At the r2SCAN+U level, harmunite (CaFe₂O₄) (evaluated at temperature T = 300 K) shows a lattice thermal conductivity (a) of 6.0 W/(m K), a lattice thermal conductivity (b) of 11 W/(m K) and a lattice thermal conductivity (c) of 5.5 W/(m K).
At the PBEsol+SOC level, LaNiZnSn₂ in No. 129 shows a phonon energy below which half of the resistivity at 77 K lies of 9.1 meV.
At the r2SCAN and r2SCAN+rVV10 level, C₉H₂₀Br₅N in No. 82 shows a highest polar longitudinal frequency of 3138 cm-1.
According to r²SCAN, In2SnTeO8 in Cmmm has a rms displacement along one axis at 0 K (In) of 0.032 Å, a rms displacement along one axis at 0 K (Sn) of 0.031 Å, a rms displacement along one axis at 0 K (Te) of 0.027 Å and a rms displacement along one axis at 0 K (O) of 0.055 Å.
According to r2SCAN+SOC, enargite-type Cu₃SbS₄ (remark: The undoped crystal's own electrons and holes change the coefficient by 10 μV/K or more up to 10²⁰ per cm³ at 300 K, up to 10²⁰ at 600 K and up to 10²¹ at 900 K, and the second set's often at heavier doping and lower temperature too. Those values, of which some even have their sign reversed, hang on the gap, and on giving electrons and holes the same relaxation time. r2SCAN usually makes a gap too narrow. HSE06 gives these bands a gap of 0.49 eV) has a undoped conductivity over relaxation time (300 K) of 1.1 ×10¹⁸ per Ω m s, a undoped conductivity over relaxation time (600 K) of 4.0 ×10¹⁸ per Ω m s and a undoped conductivity over relaxation time (900 K) of 8.4 ×10¹⁸ per Ω m s.
According to HSE06+SOC, holes in VSbO5 in C2/c has a highest power factor over relaxation time (300 K) of 13 ×10¹⁰ W/(m K² s), a highest power factor over relaxation time (600 K) of 16 ×10¹⁰ W/(m K² s) and a highest power factor over relaxation time (900 K) of 17 ×10¹⁰ W/(m K² s).
According to r2SCAN+rVV10, Cs₂La₂CeS₆ in No. 12 (evaluated at temperature T = 600 K) has a cubic forces at classical thermal displacements percent of harmonic of 29, a four phonon percent of heat carrying phonons scattering of 16 and a tunnelling percent of conductivity of 14.
According to r2SCAN+rVV10, 2H-SnS2 in P-3m1 (at 300 K) has a lattice thermal conductivity of 12 W/(m K), an isotopically pure lattice thermal conductivity of 12 W/(m K), a lattice thermal conductivity in 100 nm grains of 6.5 W/(m K), a lattice thermal diffusivity of 7.1 mm²/s, an isochoric heat capacity of 1.63 MJ/(m³ K) and a heat capacity weighted anharmonic linewidth percent of frequency of 1.9. Experiment gives SnS2 (P-3m1) a thermal conductivity of 3.45 W/(m K) (nanostructure, 16 nm, in the basal plane, 295 K, microfabricated thermoelectric measurement platform).
According to r²SCAN, Be₂SeS in No. 115 (remark: without LO-TO splitting) has a highest zone-center phonon frequency of 634 cm-1.
At the r²SCAN level, LaMoO5 in P21/c shows an energy above hull of 59 meV/atom, a cohesive energy of 6.03 eV/atom and a density of 4.56 g/cm³.
According to r²SCAN, Np₂Se₅ in No. 137 has a rms displacement along one axis at 0 K (Np) of 0.033 Å and a rms displacement along one axis at 0 K (Se) of 0.043 Å.
According to r2SCAN+SOC, YPSe₂S₂ in No. 2 has a undoped conductivity over relaxation time (best conducting, 900 K) of 0.00044 ×10¹⁸ per Ω m s, a undoped conductivity over relaxation time (second, 900 K) of 0.00021 ×10¹⁸ per Ω m s and a undoped conductivity over relaxation time (third, 900 K) of 8.6e-05 ×10¹⁸ per Ω m s.
At the r2SCAN+SOC level, CaIn₂P₂ in No. 166 (remark: The undoped crystal's own electrons and holes change the coefficient by 10 μV/K or more up to 10¹⁸ per cm³ at 900 K, and the second set's often at heavier doping and lower temperature too. Those values hang on the gap, and on giving electrons and holes the same relaxation time. r2SCAN usually makes a gap too narrow. HSE06 gives these bands a gap of 1.13 eV) shows a undoped carriers of each sign (600 K) of 8.2e+15 per cm³ and a undoped carriers of each sign (900 K) of 2.6e+17 per cm³.
According to r2SCAN+rVV10, K₂CuTaSe₄ in No. 70 (remark: without LO-TO splitting) has a highest zone-center phonon frequency of 295 cm-1.
At the r2SCAN+rVV10 level, BaSrMgTe₃ in No. 62 shows a rms displacement along one axis at 298 K (Ba) of 0.116 Å, a rms displacement along one axis at 298 K (Sr) of 0.128 Å, a rms displacement along one axis at 298 K (Mg) of 0.120 Å and a rms displacement along one axis at 298 K (Te) of 0.115 Å.
At the r²SCAN level, Ta₂Pd₃S₈ in No. 55 (evaluated at temperature T = 600 K) shows a median speed (heat carriers along the worst direction) of 1.3 km/s and a median lifetime (heat carriers along the worst direction) of 37 ps.
According to r2SCAN+rVV10, TlSnBr3 in R3c (remark: has imaginary modes) has a most imaginary phonon frequency of -9 cm-1 and a highest phonon frequency of 181 cm-1.
According to PBEsol on HSE06 bands+SOC, conduction electrons in stannite Cu₂ZnGeS₄ in No. 121 has a conductivity mass at 300 K (a) of 0.22 m_e and a conductivity mass at 300 K (c) of 0.25 m_e.
According to r²SCAN, PbB₂O₃F₂ in No. 157 has a largest longitudinal e of 1.63 C/m², a largest longitudinal d of 15.5 pC/N, a largest shear d of 18.6 pC/N, a size of hydrostatic d of 22.9 pC/N, a largest longitudinal g of 118 mV m/N and a largest thickness coupling k2 of 21.2 %.
According to HSE06+SOC, RhSbP in No. 14 has a undoped conductivity over relaxation time (600 K) of 0.0097 ×10¹⁸ per Ω m s and a undoped conductivity over relaxation time (900 K) of 0.21 ×10¹⁸ per Ω m s.
According to r2SCAN+U, CoTi₂O₂(PO₄)₂ in No. 14 (evaluated at temperature T = 300 K) has a frequency below which heat is carried (50%) of 76 cm-1 and a frequency below which heat is carried (90%) of 238 cm-1.
According to r2SCAN+SOC, conduction electrons in AgTaF₆ in No. 163 (remark: The electrons are so heavy that they may hop rather than move in bands, which the calculation assumes) has a Seebeck coefficient at 900 K (doping 1e+18 per cm³) of -832 μV/K, a Seebeck coefficient at 900 K (doping 1e+19 per cm³) of -633 μV/K, a Seebeck coefficient at 900 K (doping 1e+20 per cm³) of -435 μV/K and a Seebeck coefficient at 900 K (doping 1e+21 per cm³) of -235 μV/K.
According to r2SCAN+U, SrTi₄O₈ in No. 2 has a volume of 14.3 Å³/atom.
According to r2SCAN+SOC, hole transport in CdInPS in No. 160 has a Seebeck coefficient at 600 K (doping 1e+18 per cm³) of 600 μV/K, a Seebeck coefficient at 600 K (doping 1e+19 per cm³) of 404 μV/K, a Seebeck coefficient at 600 K (doping 1e+20 per cm³) of 221 μV/K and a Seebeck coefficient at 600 K (doping 1e+21 per cm³) of 86 μV/K.